First-principles data

We ran PW91 on half-Heusler ZrNiSn (F4̄3m) and found that its cell volume per atom is 19.3 Å^3/atom. As measured, it has a volume of 18.91 Å³/atom (diffraction).